NaBaNb2O6 (P4/mmm) / r²SCAN+SOC / average DOS within approximately ±0.2 eV of the Fermi level: 0.182 states/eV per atom
Al4PAs3 (Pmm2), -1.5% uniaxial strain along [001] / r2SCAN / E(ε) − E(0): 1.296 meV/atom / longitudinal stress in uniaxial tension (+) or compression (−): -1.219 GPa
Sc4HfTiIn6 (No. 139) / r2SCAN (remark: doubtful: two programs disagree under PBEsol) / average DOS within approximately ±0.4 eV of the Fermi level: 0.580 states/eV per atom
BeCdSe2 (No. 26) / PET-OMat-S (machine-learned potential) / ΔHf: -0.66 eV atom⁻¹
SrCaMg4Zn2Sn2 (No. 38) / PET-MAD-S 1.6 (machine-learned potential) / ΔHf: -0.37 eV atom⁻¹
niobium dioxyfluoride (No. 9) / SevenNet-0+D3(BJ) (machine-learned potential) / average volume per atom: 15.1 Å3/atom
Tl2MgSiS4 (No. 121) / vdW-DF-C09 (remark: without LO-TO splitting) / top zone-centre optical mode: 495 cm-1
hexagonal lanthanum oxide, +3% uniaxial strain along [11-20], other dimensions held / r2SCAN / mean nearest-neighbour distance: 2.458 Å / shortest center-to-vertex distance in the La coordination polyhedron: 2.395 Å / largest La–ligand distance in the first coordination shell: 2.785 Å
CaNi4O8 (R-3m) / PBEsol / average DOS within approximately ±0.4 eV of the Fermi level: 0.614 states/eV per atom / degree of spin polarisation around EF: 32.28 % / maximum site-projected spin moment: 1.234 Bohr magnetons
V3Ta2WC6 (No. 99) / SevenNet-0 (machine-learned potential) (remark: without LO-TO splitting) / top zone-centre optical mode: 639 cm-1
Ni4Mg3In5 (No. 215), on the lattice of Pt4Mg3In5 / PBEsol (remark: without LO-TO splitting) / top zone-centre optical mode: 198 cm-1
CsK3Au2As2 (No. 6) / LDA (remark: doubtful: it includes the strain energy of another functional's geometry) / ΔHf: -0.50 eV atom⁻¹
Zn2Hg2SeTe3 (No. 156) / Stillinger-Weber (force field) / average volume per atom: 29.6 Å3/atom
ordered Mg0.5Cd0.5O (No. 15) / SevenNet-l3i5 (machine-learned potential) (remark: without LO-TO splitting) / top zone-centre optical mode: 529 cm-1
NaLuTe2 (R-3m) / PBEsol / low-frequency dielectric constant: 15.6
Ta4TiW5 (No. 123) / PBEsol / calculated band gap: 0.00 eV
YZrTi2P2 (I4mm) / HSE06 / ΔHf: -1.24 eV atom⁻¹
Ga2Al4N5P (No. 156), +1.5% biaxial strain in the (11-20) plane / r2SCAN / out-of-plane strain ε⊥ for the (11-20) orientation: -0.876 %
Mn3W3Si2 (R32) / HSE06 / average volume per atom: 12.7 Å3/atom
Ti2ZnAl3 (No. 65) / r2SCAN / ΔHf: -0.44 eV atom⁻¹
B2CSe (No. 122) / PBEsol (remark: doubtful) / mean electronic dielectric constant ε∞: 8.774 / long-wavelength refractive index n∞ averaged over polarisation directions: 2.962
silver aluminate (No. 33) / M06-SX / calculated smallest valence-to-conduction band gap at the same k-point: 2.907 eV
scheelite lutetium orthovanadate / r²SCAN+D3(BJ)-ATM / ΔHf: -3.25 eV atom⁻¹
Hg5Se4Te (R3m) / PBEsol / G_VRH: 13.87 GPa / aggregate Young's modulus Y (VRH): 38.02 GPa / single-crystal elastic constant C11: 72.43 GPa / single-crystal elastic constant C12: 39.54 GPa / single-crystal elastic constant C13: 34.63 GPa / single-crystal elastic constant C33: 78.41 GPa
BaSc3Al8 (No. 156) / r2SCAN / average DOS within approximately ±0.4 eV of the Fermi level: 0.551 states/eV per atom
ilmenite-type magnesium metastannate / rigid-ion Morse (force field) / average volume per atom: 11.5 Å3/atom
BaAg2SnS4 (No. 23), -1.2% uniaxial strain along [010] / MACE-MPA-0 (machine-learned potential) / average volume per atom: 25.9 Å3/atom; vs measured: unstrained BaAg2SnS4 (I222): volume = 24.78 Å³/atom (diffraction)
LiCuAl2S4 (I-4) / GW (G0W0 from r²SCAN) / calculated band gap: 3.42 eV
LaPtGa2Al (Imm2) / r2SCAN / EPC constant λ: 0.521 / electron mean free path (EMFP) at 300 K: 6.318 nm
CsKAuAs (No. 40) / SCAN+rVV10 / harmonic mean of the directional hole effective masses: 2.835 m₀
β-tin (No. 141), +1.5% uniaxial strain along [110] / r²SCAN-L / average DOS within approximately ±0.2 eV of the Fermi level: 0.477 states/eV per atom / average Fermi velocity: 12.49 10⁵ m/s
CaSbO2Cl (No. 11) / LDA / harmonic mean of the directional hole effective masses: 1.095 m₀